DFT results

Within MS0, WRu3N4 (space group P3m1) is found to have a density of states within about 0.2 eV of the Fermi energy of 0.491 states/eV per atom.

AlCu₂ScSe₄ (space group I-42m) (+1% biaxial strain parallel to (001)) was studied in GGA-PBEsol (remark: without LO-TO splitting), where its maximum zone-center phonon frequency (no LO-TO splitting) equals 343 cm⁻¹.

Cs₃FH₂ (space group P-3m1) was studied in vdW-DF-cx, where its compression modulus equals 14 GPa.

Within GGA-PBEsol, In2Al3P5 (space group I-4m2) (at 1 GPa) is found to have a calculated E_gap of 1.2 eV.

Al₄Ga₂LaZn (space group P4/mmm) was studied in GGA-PBEsol, where its density of states within about 0.2 eV of the Fermi energy equals 0.354 states/eV per atom.

Bi₂CsKO₅ (space group P1) was studied in HSE, where its calculated E_gap equals 2.3 eV.

AgAuPd₃Sn (space group Pm) was studied in GGA-PBEsol, where its volume per atom equals 16 Å³ per atom.

Mg2Bi3As (space group C2) (on the lattice of Mg2Sb3As) was studied in HSEsol+SOC, where its calculated minimum direct band gap equals 0.276 eV.

Cd₂OTe (space group I-42d) (+1.5% biaxial strain parallel to (001)) was studied in PET-OMat-S (machine-learned potential), where its volume per atom equals 25 Å³ per atom.

Measurements on unstrained ZnO (zinc blende, F-43m) find a band gap of 3.27 eV. Within HSE12, B3 zinc oxide (+1.12% [001]/[110] shear strain) is found to have a calculated E_gap of 2.9 eV.

When ZrSe2 (P-3m1) is measured, the smallest direct gap is 1.61 eV. ZrSe₂ (zirconium diselenide) (space group P2₁/m) was studied in HSEsol, where its calculated minimum direct band gap equals 1.458 eV.

Al₂La₄O (space group I4/mmm) was studied in HSE, where its elastic stiffness constant C33 equals 72.45 GPa, its elastic stiffness constant C44 equals 16.90 GPa and its Poisson's ratio (Hill) equals 0.296.